Computed values

Crystal	Symmetry	Theory	Result	measured
BaHgSe2	Amm2	r²SCAN+D3(BJ)+SOC	volume 31.1 Å³/atom	BaHgSe2 (Pmc21): volume = 30.76 Å³/atom (153 K, diffraction)
VNbSiGe	Pmm2, no. 25	r2SCAN	computed band gap 0.00 eV	-